| Compound | Symmetry | System | Method | Remark | Result | measured |
|---|---|---|---|---|---|---|
| CdHgMn2S4 | P3m1 | - | PET-OMat-S (machine-learned potential) | not the ground state | lowest optical phonon at the zone centre (negative if imaginary) 25.52 cm⁻¹ | - |
| alpha-manganese sulfate | - | FM state | GGA-PBE | - | net moment 0.83 μB/atom | - |
| Cd3HgZn2S6 | Cm | - | r²SCAN | - | volume 23.5 Å³/atom | - |
| CaSnO3 | R-3 | +1% uniaxial strain along [0001] | GGA-PBEsol | - | volume 13.5 Å³/atom | unstrained CaSnO3 (R-3): volume = 13.29 Å³/atom (diffraction) |
| Cd2SSe | P3m1 | - | GGA-PBEsol | - | lattice constant a 4.205 Å; lattice constant c 27.45 Å; density 5.308 g/cm³; mean distance to the nearest neighbour 2.552 Å; shortest distance from Cd to its first shell of neighbours 2.520 Å; longest distance from Cd to its first shell of neighbours 2.636 Å | - |
| HgPbO3 | Cmcm | - | r²SCAN+rVV10 | doubtful: it includes the strain energy of another functional's geometry | energy of formation -0.78 eV/atom | - |
| cubic CsPbBr3 | Pm-3m | - | GGA-PBEsol | doubtful | energy relative to the Pnma structure 30.48 meV/atom | - |
| GeNi₂SiTi₂ | P2₁/m | (010) biaxial strain, ε = +1% | GGA-PBEsol | - | energy relative to the unstrained cell 2.207 meV/atom; mean in-plane stress, positive in tension 2.693 GPa | - |
| CdZn | P-6m2 | - | LDA | - | density of states within about 0.2 eV of the Fermi level 0.234 states/eV per atom; mean Fermi velocity 13.04 10⁵ m/s | - |
| HfSi | Cmmm | - | AM05 | - | volume 16.9 Å³/atom | HfSi (Pnma): volume = 16.97 Å³/atom (diffraction) |
| ZrV3Si4 | Pmm2 | - | GGA-PBE | - | volume 14.4 Å³/atom | - |
| GeO₈SiSn₂ | P2/m | (001) biaxial strain, ε = +1.5% | HSE06@PBE | - | calculated smallest direct gap 3.121 eV | - |
| CaO₆PbSn₂ | P4/mmm | - | r²SCAN | - | lattice constant a 4.051 Å; lattice constant c 8.106 Å; density 7.249 g/cm³; mean distance to the nearest neighbour 2.185 Å | - |
| InSbSeTe₂ | - | 2D form | GGA-PBE | - | mean distance to the nearest neighbour 2.949 Å; height between the outermost atoms 6.833 Å; lattice constant a 4.223 Å; mean distance from the In site to its 6 nearest neighbours 2.949 Å | - |
| CoCr₄Fe₇O₁₆ | P-4m2 | - | PBE+U | - | energy of formation -1.92 eV/atom | - |
| AuSSbSe | Amm2 | at p = 0.5 GPa | GGA-PBEsol | - | lattice constant a 3.807 Å; lattice constant b 3.779 Å; lattice constant c 11.72 Å; density 8.462 g/cm³; mean distance to the nearest neighbour 2.634 Å; shortest distance from Au to its first shell of neighbours 2.499 Å | - |
| berndtite (tin disulfide) | P-3m1 | - | r²SCANh | - | calculated smallest direct gap 2.740 eV | smallest direct gap = 2.88 eV (CdI2 type (C6), direct transition, optical absorption) |
| FeMn₂Ni₃ | Pmmm | under uniaxial strain of -2% in the [100] direction | GGA-PBE | - | net moment 1.03 μB/atom | - |
| cubic perovskite strontium zirconate | - | - | LAK | - | volume 14.6 Å³/atom | SrZrO3 (Pnma): volume = 13.79 Å³/atom (diffraction) |
| AgAlO₂ (silver aluminate) | Pna2₁ | at p = 8 GPa | optB88-vdW | - | volume 12.3 Å³/atom | AgAlO2 (Pna21) at ambient pressure: volume = 12.73 Å³/atom (diffraction) |
| LiPd2Cd | Fm-3m | - | GGA-PBE | - | density of states within about 0.2 eV of the Fermi level 0.200 states/eV per atom; mean Fermi velocity 9.752 10⁵ m/s | - |
| As₂B₃P | Imm2 | (100) biaxial strain, ε = +0.8% | HSE06@PBE | - | calculated band gap 1.74 eV | - |
| AlGa | P4/mmm | at 2 GPa | GGA-PBE | - | density of states within about 0.2 eV of the Fermi level 0.379 states/eV per atom; mean Fermi velocity 14.81 10⁵ m/s | - |
| FeGe₂NiO₆ | R-3 | - | LDA | not the ground state; doubtful: it includes the strain energy of another functional's geometry | energy of formation -1.41 eV/atom | - |
| AlAs (aluminum arsenide) | - | under uniaxial strain of +4.5% in the [001] direction | GFN1-xTB (tight binding) | - | energy relative to the unstrained cell 7.096 meV/atom; uniaxial stress, positive in tension 2.493 GPa | - |
| PbSc₂Te₄ | R-3m | - | rVV10 | - | bulk modulus 33 GPa | - |
| O₈SiSn₃ | C2 | keeping the SiGe₃O₈ lattice | r²SCAN | - | calculated smallest direct gap 2.586 eV | - |
| Ta2O5 | Cmmm | -2% uniaxial strain along [010] | PET-OMAD-S (machine-learned potential) | - | energy relative to the unstrained cell 4.378 meV/atom; uniaxial stress, positive in tension -5.151 GPa | - |
| GeSi4C5 | P3m1 | - | PET-OMat-S (machine-learned potential) | - | elastic constant C44 148.7 GPa; Poisson's ratio (Hill average) 0.162; Vickers hardness (empirical estimate) 26.33 GPa; longitudinal speed of sound in a polycrystal 10.72 km/s; transverse speed of sound in a polycrystal 6.808 km/s; elastic Debye temperature 1008 K | - |
| cubic barium fluoride | - | - | GGA-PBE | - | Poisson's ratio (Hill average) 0.308; longitudinal speed of sound in a polycrystal 4.258 km/s; transverse speed of sound in a polycrystal 2.244 km/s; elastic Debye temperature 272.7 K | Poisson's ratio = 0.303 (fluorite, single crystal, 295 K, Hill average of single-crystal constants, ultrasonic pulse), longitudinal speed of sound = 4.342 km/s (fluorite, 298 K, Hill average, pulse superposition), transverse speed of sound = 2.28 km/s (fluorite, polycrystal), Debye temperature = 294 K (CaF2 type, 298 K, diffraction, X-ray Debye-Waller factors) |
| CuAsC2O6 | R-3 | - | SevenNet-0 (machine-learned potential) | - | energy of formation -1.02 eV/atom | - |
| Ba₂C₆CdNi | Fm-3m | - | GGA-PBE | doubtful: it includes the strain energy of another functional's geometry | energy of formation 1.94 eV/atom | - |